First-principles data

## Al4P3As (Amm2)
DFT-PBE results
directional harmonic mean hole mass ⟨1/m_h*⟩⁻¹: 0.311 mₑ

## BiSbSeTe2 (Pm)
r2SCAN+D3(BJ) results
remark: doubtful: it includes the strain energy of another functional's geometry
formation energy from the elements: -0.24 eV atom⁻¹

## W2GeSi3 (Amm2), (010) surface, 6.9 Å film
DFT (LDA) results
remark: doubtful: it includes the strain energy of another functional's geometry
surface energy: 2.51 J m-2

## HfGe2N4 (Fd-3m)
DFT (r2SCAN) results
crystal density: 8.136 g/cc
average nearest-neighbour interatomic distance: 2.029 Å
lattice constant a: 8.527 Å
mean Ge–neighbor distance (4 nearest neighbors): 2.028 Å
mean Hf–neighbor distance (4 nearest neighbors): 2.036 Å

## rock-salt scandium(III) nitride (110) (Fm-3m), t_film = 12.8 Å
DFT-PBE results
electron affinity χ: 3.12 eV

## magnesium zinc cadmium selenide (MgZnCd8Se10) (Pm)
DFT-PBE results
average electron effective mass: 0.07 mₑ

## CoFe (P-6m2), (11-20) surface, 7.4 Å film
MACE-MPA-0 (machine-learned potential) results
surface energy: 2.34 J m-2

## B3 titanium(IV) carbide, neutral Ti_i center, 54-atom cell, Ti-rich growth conditions
DFT (r2SCAN) results
remark: doubtful: it includes the strain energy of another functional's geometry
energy of formation: 1.40 eV

## Al2GeSiO7 (Cm), (010) surface, 11.8 Å film
DFT-PBE results
electron affinity χ: 4.19 eV

## vanadium tantalum niobium carbide (VTa2NbC4) (Pmm2)
DFT (r2SCAN) results
lattice constant a: 3.125 Å
b: 4.404 Å
lattice constant c: 6.232 Å

## Mg6SeTe5 (P3m1), Bi substituting for Te (site 2 of 5), 5% Bi
DFT-PBE results
lattice constant a: 4.540 Å
lattice constant c: 22.36 Å
⟨d⟩ from the doped site to its 4 NNs: 2.886 Å
relative change in volume per atom: 0.397 %

## Zr3C2 (R-3c), neutral C vacancy, 30-atom cell
DFT (r2SCAN) results
average nearest-neighbor outward relaxation at the defect site: 0.069 Å
maximum host-atom displacement: 0.106 Å

## AlBN2 (11-20) (P3m1), t_film = 7.2 Å
DFT-PBE results
IP: 4.96 eV

## MoWSeTe3 (C2/m), two-dimensional crystal, 2-layer
DFT-PBEsol results
electron affinity χ: 3.72 eV

## hafnium molybdenum carbide (Hf3MoC4) (R-3m), neutral V_C center (next to 3 Hf and 3 Mo), 32-site supercell
DFT-PBEsol results
average nearest-neighbor outward relaxation at the defect site: 0.090 Å
maximum host-atom displacement: 0.137 Å

## intermetallic CuInAl, (110)-oriented slab, approximately 9 Å thick, with Tl on the outermost In sites
DFT-PBE results
vacuum work function: 4.19 eV

## Tl2AlInSe4 (I-42m), (100) surface, 8.0 Å film
HSE06@PBE results
electron affinity χ: 4.72 eV

## rock-salt lead monoselenide (110) (Fm-3m), t_film = 19.8 Å
DFT-PBEsol results
electron affinity χ: 4.39 eV
measured: PbSe (Fm-3m): electron affinity 4.2 eV

## HfNbNO3 (P21)
DFT-PBEsol results
computed minimum direct band gap: 2.596 eV

## ZrO2 (Pca21), (100) surface, 5.3 Å film
RPBE results
remark: doubtful: the cells may differ in a second way, such as a distortion that only some of them made, so their differences needn't come from the stated change
IP: 6.97 eV

## cesium lead tin chloride (Cs2PbSnCl6) (P4/mmm)
PET-OMat-S (machine-learned potential) results
formation energy from the elements: -1.66 eV atom⁻¹

## Nb3TaAs2P2 (Cm)
DFT-PBEsol results
lattice constant a: 11.95 Å
b: 3.358 Å
lattice constant c: 6.792 Å
lattice parameter β (conventional cell): 106.5 deg

## intermetallic Fe2Ni3Al5 (C2/m)
DFT-PBEsol results
minimum nearest-neighbour distance: 2.425 Å

## HfTa2C3 (Immm), neutral Ta vacancy, 30-atom cell
DFT (LDA) results
average nearest-neighbor outward relaxation at the defect site: 0.085 Å
maximum host-atom displacement: 0.116 Å

## α-Sn (Fd-3m), (001) surface, 10.0 Å film, hydrogen-capped
DFT-PBE results
distance between the slab's top and bottom atomic planes, not counting H: 8.155 Å
smallest separation between two non-hydrogen atoms: 2.852 Å

## Ga4P3N (P-43m), Si substituting for N, 1 in 4
RPBE results
remark: doubtful
density of states within about 0.4 eV of the Fermi energy: 0.136 states/eV per atom

## RbCdF3 (rubidium trifluorocadmate) (Pm-3m)
RPBE results
arithmetic mean of the Voigt and Reuss shear moduli: 18.36 GPa
Young's modulus (Voigt–Reuss–Hill average): 48.71 GPa
elastic stiffness constant C11: 88.91 GPa
elastic stiffness constant C12: 25.72 GPa
elastic stiffness constant C44: 12.56 GPa
Poisson's ratio (Hill): 0.327
measured: shear modulus 25.7 GPa (cubic perovskite, 298 K, Hill average of single-crystal elastic constants, ultrasonic pulse), C11 109.6 GPa, C12 37.3 GPa, C44 20.4 GPa, Poisson's ratio 0.316 (cubic perovskite, 298 K, Hill average of single-crystal elastic constants, ultrasonic pulse)

## ThHg2, (11-20) film, about 7 Å thick
r2SCAN+SOC results
vacuum work function: 4.16 eV

## Al3Ga3As2PSb3 (10-10) (P31m), t_film = 6.3 Å
PBE+D3 results
IP: 4.95 eV

## PbSnGe2Se3S (Cm)
rVV10 results
average Se nearest-neighbor distance: 2.614 Å
average S nearest-neighbor distance: 2.516 Å

## indium gallium arsenide (InGa3As4) (P-43m), Si_As center, doped with 6.25% silicon
DFT (r2SCAN) results
lattice constant a: 5.775 Å
⟨d⟩ from the doped site to its 4 NNs: 2.433 Å
relative change in volume per atom: -0.218 %

## FeSb2 (iron diantimonide), (001)-oriented slab, approximately 8 Å thick
AM05 results
vacuum work function: 4.15 eV